First-principles data

DFT-r2SCAN predicts that orthorhombic Gd2Os (#62) (remark: the magnetic order is undecided) has a highest magnetic moment on any atom of 7.14 μ_B, a net magnetization of 2.33 T, an absolute spin polarisation at the Fermi level of 32 % and a lowest energy among non-FM spin configurations, referenced to FM of 3 meV per magnetic atom.
DFT-r2SCAN predicts that orthorhombic Sr2Rh3 (#64) has a magnetic moment of 0.00 μ_B/atom.
DFT-r2SCAN gives tetragonal Gd3Cu2ZnSb4 (#122) (remark: the magnetic order is undecided) a magnetic moment of 0.75 μ_B/atom.
Measurements on Zn3P2S8 (P-4n2) find a band gap of 3.12 eV (optical). an optimally tuned hybrid with spin-orbit coupling predicts that tetragonal Zn3P2S8 (#118) has a computed band gap of 4.13 eV.